Simulation summary

Calculations on the zinc metasilicate(100) surface in C2/m (11.8 Å slab) with MACE-MPA-0 (machine-learned potential) yield a surface energy γ of 1.46 J/m^2.
With MACE-MPA-0 (machine-learned potential), we obtain for a substitutional boron impurity at the carbon site (B_C) in wurtzite silicon carbide (doped at 1 in 18, biaxially strained by +1.5% in the (0001) plane) a substitution energy of 1.60 eV.
With DFT-PBEsol, we obtain for the W₂MoSi₆(001) surface in C222 (6.6 Å slab) a work function of 4.40 eV.
With rev-vdW-DF2, we obtain for a freestanding sheet of Ge₂TeSe in Pmc2₁ (1-layer) a ⟨d_NN⟩ of 2.622 Å, a thickness t measured between outermost atomic centres of 2.830 Å, an a-axis length of 4.079 Å and a b-axis lattice constant of 4.343 Å.
With DFT (LDA), we obtain for the Cu₃Sn(100) surface in Pmmn (4.3 Å slab) (remark: doubtful: it includes the strain energy of another functional's geometry) a surface energy γ of 1.54 J/m^2.
With HSE06@PBE, we obtain for a freestanding sheet of WMoO₄ in Cm (2-layer) a CBM depth below vacuum of 4.98 eV.
Calculations on a neutral vacant cadmium site (Va_Cd) (next to 1 S and 3 Te) in Cd₃S₂Te in P3m1 ((0001) biaxial strain ε = -3% (indexed on the ordered crystal's axes), 24 atoms per cell, elemental reference states) with DFT (LDA) yield a formation enthalpy of 1.06 eV.
Calculations on PtNiGeSi in Pmn2₁ with DFT-PBEsol yield a N(E) within ~0.2 eV of E_F of 0.267 states/eV per atom.
Experimentally, C (Fd-3m) has a smallest direct gap of 7.02 eV (diamond, single crystal, 295 K, type IIb, optical). With vdW-DF2, we obtain for diamond (carbon) a theoretical lowest direct bandgap of 5.887 eV.
With DFT-PBEsol, we obtain for As substituting for Se in wurtzite ZnSe in P63mc (under +0.75% of biaxial strain in the (0001) plane, 1 in 18) an a-axis length of 4.009 Å, a c of 6.523 Å, an average distance from the impurity site to the 4 nearest atoms of 2.395 Å and a relative variation of the volume per atom of 0.199 %.
As measured, undoped AlP (adamantine, F-43m) has a band gap of 2.41 eV (300 K). With HSE06@PBE, we obtain for Ga substituting for Al in zinc-blende AlP in F-43m (1 in 16) a theoretical largest energy gap near the Fermi level of 2.301 eV and a theoretical energy gap between occupied and unoccupied states of 2.301 eV.
Calculations on Ge substituting for Si in Ag2ZnSiO4 in Pc (1 in 4) with r²SCAN+rVV10 (remark: doubtful: it includes the strain energy of another functional's geometry) yield a substitution energy of 3.76 eV.
Calculations on a neutral interstitial hydrogen atom (Hᵢ) in zinc-blende beryllium selenide (cell size N_atoms = 54) with mBJ (remark: doubtful) yield a net magnetic moment of the simulation cell (spin only) of 1 μB.
With HSE03, we obtain for CoSbO4 in Imma a theoretical bandgap energy of 3.35 eV.
Calculations on CsCl-type cobalt monosilicide in Pm3̄m with vdW-DF yield a N(E) within ~0.2 eV of E_F of 0.886 states/eV per atom, a mean Fermi speed of 2.503 10⁵ m/s, a spin polarization around the Fermi energy of -54.64 % and a largest local magnetic moment (spin contribution) of 0.490 μB.
In experiments on Mo0.5W0.5Se2 (monolayer, P63/mmc), the optical gap is 1.57 eV (monolayer, 300 K, photoluminescence). Calculations on a freestanding sheet of WMoSe₄ in Pmma (1-layer) with HSE06@PBE yield a theoretical bandgap energy of 2.05 eV.